Computed values

* RhO2 in P42/mnm: GGA-PBEsol lattice constant a 4.465 Å, lattice constant c 3.079 Å, density 7.299 g/cm³, mean distance to the nearest neighbour 1.939 Å, shortest distance from Rh to another atom 1.939 Å; vs measured: a = 4.489, c = 3.09 Å (rutile), density 7.2 g/cm³
* tetragonal TeMoO6 in P4/mmm, under 5 GPa pressure: GGA-PBEsol lattice constant a 3.745 Å, lattice constant c 7.483 Å, density 5.055 g/cm³, mean distance to the nearest neighbour 1.871 Å, mean distance from the Te site to its 6 nearest neighbours 1.873 Å
* cubic MgLi2 in Fd-3m: GGA-PBEsol lattice constant a 7.798 Å, density 1.070 g/cm³, mean distance to the nearest neighbour 2.916 Å, shortest distance from Mg to its first shell of neighbours 3.233 Å, longest distance from Mg to its first shell of neighbours 3.377 Å
* orthorhombic In2AlAs2Sb in Imm2, (010) plane strained biaxially by +1.2%: GGA-PBEsol lattice constant a 4.351 Å, lattice constant b 4.296 Å, lattice constant c 18.50 Å, density 5.074 g/cm³, mean distance to the nearest neighbour 2.613 Å, shortest distance from Sb to its first shell of neighbours 2.651 Å
* rhombohedral GaAlO3 in R-3: GGA-PBE lattice constant a 4.932 Å, lattice constant c 13.41 Å, density 5.104 g/cm³, mean distance to the nearest neighbour 1.899 Å, shortest distance from O to its first shell of neighbours 1.890 Å, longest distance from O to its first shell of neighbours 2.132 Å
* orthorhombic Ba3ZrTi2O9 in Amm2: GGA-PBE lattice constant a 12.12 Å, lattice constant b 5.907 Å, lattice constant c 5.961 Å, density 5.781 g/cm³, mean distance to the nearest neighbour 2.115 Å, shortest distance from Ba to its first shell of neighbours 2.787 Å
* orthorhombic Au2PbP2 in Cmcm, (010) plane strained biaxially by -0.75%: GGA-PBE lattice constant a 3.292 Å, lattice constant b 11.58 Å, lattice constant c 11.25 Å, density 10.28 g/cm³, mean distance to the nearest neighbour 2.418 Å, shortest distance from P to its first shell of neighbours 2.223 Å; vs measured: Au2PbP2 (Cmcm): a = 3.236, b = 11.371, c = 11.218 Å (X-ray diffraction, on the paper's own axes)
* hexagonal TiMoTe4 in P-6m2: rev-vdW-DF2 lattice constant a 3.623 Å, lattice constant c 13.76 Å, density 6.944 g/cm³, mean distance to the nearest neighbour 2.756 Å